[HSE] Cs2KYBr6 (P42/m, No. 84): calculated min. direct gap = 5.40 eV
[HSE] La2Y4O9 (C2/m, No. 12): calculated min. direct gap = 5.18 eV
[HSE] Si2O3Br2 (P321, No. 150): calculated min. direct gap = 6.23 eV
[GGA-PBE] In2TiBr6 (Fm-3m): calculated min. direct gap = 1.42 eV
[HSE] OsSbTe (P21/c): calculated min. direct gap = 1.80 eV
[HSE] zirconium titanate (I41/amd, No. 141): calculated min. direct gap = 5.16 eV, ρ_calc = 4.61 g/cm³, energy above the convex hull of competing phases = 95 meV/atom; vs measured: ZrTiO4 (alloy, Pbcn): band gap = 3.65 eV (diffuse reflectance at room temperature); ZrTiO4 (orthorhombic, Pbcn): density = 5.15 g/cm³ (theoretical density from unit cell)
[r²SCAN] CsKFe2S4 (Cmc21, No. 36): calculated min. direct gap = 1.64 eV
[HSE] alphaII-vanadium oxyphosphate: calculated min. direct gap = 3.37 eV
[r2SCAN+rVV10] Li2SO4·H2O (P21, No. 4): calculated min. direct gap = 6.52 eV
[HSE] MoTeSe (P-6m2): calculated min. direct gap = 0.79 eV
[HSEsol] KY2InS4 (C2/m, No. 12): calculated min. direct gap = 2.16 eV, ρ_calc = 3.82 g/cm³, energy above the convex hull of competing phases = 37 meV/atom
[HSE] dirubidium peroxide (P42/mnm, No. 136): calculated min. direct gap = 2.40 eV